Simulation summary

tetragonal ordered Mg0.5Zn0.5O (space group P-4m2), -4.5% isotropic strain within the (001) plane by DFT-HSE06 => theoretical band gap E_g 3.40 eV; vs measured: Mg0.5Zn0.5O (alloy, P63mc): band gap = 4.5 eV (film)
CrRu (space group Pm-3m) by WC => theoretical band gap E_g 0.00 eV